According to DFT (r2SCAN), MoRu12 in Im-3 (+1.5% biaxial strain in the (001) plane) has a volume of 14.5 A^3/atom.

At the hybrid DFT (HSE06) level, CuAl2S3I in Cm shows a shortest I nearest-neighbour distance of 2.506 Å and a maximum first-shell bond length around iodine of 2.672 Å.

At the hybrid DFT (HSE06) level, K2Sb2SSe3 in P1 shows a conduction-band effective mass of 0.45 m₀.

At the DFT-LDA level, LuAlSi2 in P-3m1 shows a calculated electronic band gap of 0.00 eV.

At the DFT-LDA level, PtAu in Cmmm shows a near-Fermi-level density of states (DOS, window half-width ≈ 0.4 eV) of 0.635 states/eV per atom.

According to DFT (PBEsol), gamma-TiAl in P4/mmm has a near-Fermi-level density of states (DOS, window half-width ≈ 0.2 eV) of 0.928 states/eV per atom and an avg. Fermi velocity vF of 3.607 10⁵ m/s.

At the MACE-MPA-0 (machine-learned potential) level, TiVGe in I4/mmm shows a second-order elastic constant C44 of 78.07 GPa, a ν_VRH of 0.283, a longitudinal sound speed in the polycrystalline material of 6.359 km s⁻¹, an isotropic aggregate VS of 3.500 km s⁻¹ and a Debye characteristic temperature from elastic data of 469.5 K.

At the GW (G₀W₀@HSE06) level, InAlPSb in P3m1 shows a calculated minimum direct band gap of 0.951 eV.

At the DFT (r2SCAN) level, FrKNaAs in P-3m1 shows a volume of 39.6 A^3/atom.

At the MACE-MPA-0 (machine-learned potential) level, Mn5Ga in Cmmm (remark: doubtful: it relaxed to a cell whose proportions differ from the given one's by over 8%; without LO-TO splitting) shows a highest phonon wavenumber at q = 0 (without LO–TO splitting) of 248 1/cm.

According to GAM, Ba2OTe in P4/nmm has a volume of 34.3 A^3/atom. As measured, it has a volume of 31.49 Å³/atom (200 K, diffraction).

According to PET-MAD-S 1.6 (machine-learned potential), Hg3Zn3SeTe5 in P3m1 has a frequency of the lowest Γ-point optical mode (negative values denote imaginary frequencies) of 18.08 1/cm.

At the M08-SO level, C14H24N2NiO15P4 in C2/c (at 1.5 GPa) shows a calculated electronic band gap of 6.56 eV.

At the HSE06+D3(BJ) level, C5H7N11O6 in P-1 (at 4 GPa) shows a calculated electronic band gap of 2.98 eV.

At the DFT (r2SCAN) level, TiCoSi in Pnma (-2.4% biaxial strain in the (001) plane, other dimensions held) shows a near-Fermi-level density of states (DOS, window half-width ≈ 0.4 eV) of 0.695 states/eV per atom and an average in-plane stress (tensile positive) of -11.75 GPa.

At the r2SCAN+rVV10 level, GaAl5N5Sb in P3m1 (+2.25% biaxial strain in the (0001) plane) shows a strain along the (0001) plane normal of -1.020 %.